Computed values

PBE0 gives zinc telluride (-1% biaxial strain parallel to (001)) a calculated Eg (direct) of 2.916 eV. When unstrained ZnTe (F-43m) is measured, the band gap is 2.39 eV (2 K).
HSE06@PBE gives BaGaHSn (P3m1) (remark: doubtful: the step to a band edge, which was taken from another method's bands, may not hold here) a calculated Eg (direct) of 0.717 eV.
GW (G₀W₀@PBE) predicts that anatase titanium(IV) oxide (+2% biaxial strain parallel to (001)) has a calculated Eg (direct) of 3.810 eV. Measurements on unstrained TiO2 (anatase, I41/amd) find a smallest direct gap of 3.98 eV (experiment quoted from earlier work).
PBEsol predicts that calcium difluoride (Fm-3m) has a calculated Eg (direct) of 7.466 eV. Measurements on it find a smallest direct gap of 12.1 eV (far-UV reflectance).
PBEsol gives NaN3 (R-3m) (at 10 GPa) a calculated Eg (direct) of 4.019 eV.
r2SCAN gives HfNiSi (F-43m) a calculated Eg (direct) of 1.449 eV.
PBE gives Mg₂Sb₂Sr (P-3m1) a calculated Eg (direct) of 1.544 eV.
HSE06@PBE gives caesium auride (Pm-3m) (uniaxial [001] strain of -2.4%) a calculated Eg (direct) of 1.485 eV.
PBEsol+D3 predicts that 2H-stannic sulfide (P-3m1) (uniaxial [1-100] strain of -0.75%) has a calculated Eg (direct) of 1.387 eV. Measurements on unstrained SnS2 (P-3m1) find a smallest direct gap of 2.88 eV (optical measurement).
GW (G₀W₀@PBE) gives α-anhydrous beryllium sulfate a calculated Eg (direct) of 10.52 eV.
PBE0 gives anatase hafnium(IV) oxide a calculated Eg (direct) of 7.142 eV. In the lab, HfO2 (phase not stated) shows a smallest direct gap of 5.9 eV.
PBE0 predicts that burnt lime (under an applied pressure of 20 GPa) has a calculated Eg (direct) of 6.751 eV. In the lab, CaO (Fm-3m) at ambient pressure shows a smallest direct gap of 7.08 eV (assigned to Γ though others put the least direct gap at X, at an unstated temperature).
GW (G₀W₀@PBEsol) gives cadmium(II) telluride (-2% biaxial strain parallel to (001)) a calculated Eg (direct) of 1.321 eV. Measurements on unstrained CdTe (cubic, F-43m) find a band gap of 1.44 eV (direct).
r2SCAN gives Al₂GaN₄Sc (P4mm) (uniaxial [001] strain of +1%) a calculated Eg (direct) of 1.170 eV.
PBEsol gives zinc(II) sulfate (I-4) a calculated Eg (direct) of 5.184 eV.
HSE06@PBE gives rock salt calcium monosulfide a calculated Eg (direct) of 4.412 eV. When it is measured, the smallest direct gap is 5.34 eV.
GW (G₀W₀@PBE) predicts that gallium monoarsenide (under an applied pressure of 2 GPa) has a calculated Eg (direct) of 1.454 eV. As measured, GaAs (sphalerite, F-43m) at ambient pressure has a band gap of 1.43 eV (at Γ).
HSE06@PBE gives BeSe₂Zn (R3m) a calculated Eg (direct) of 3.396 eV.
r2SCAN predicts that ordered AlP₀.₇₅Sb₀.₂₅ (R3m) has a calculated Eg (direct) of 1.105 eV.
PBEsol predicts that titanium orthosilicate (I-4m2) (uniaxial [110] strain of +2.4%) has a calculated Eg (direct) of 2.276 eV.
PBEsol predicts that LuPdSb (F-43m) (lattice parameters set to LuNiSb values) has a calculated Eg (direct) of 1.308 eV.
HSE06@PBE predicts that parascandolaite (potassium trifluoromagnesate) (under an applied pressure of 3 GPa) has a calculated Eg (direct) of 10.14 eV.
HSE06@PBE gives Li3Sb (Fm-3m) a calculated Eg (direct) of 3.199 eV. Experimentally, Li3Sb (Fm-3m) has a smallest direct gap of 3.1 eV (film, optical).
LDA predicts that cristobalite-type BPO4 (I-4) (+1.5% biaxial strain in the (001) plane, other dimensions held) has a calculated Eg (direct) of 7.883 eV.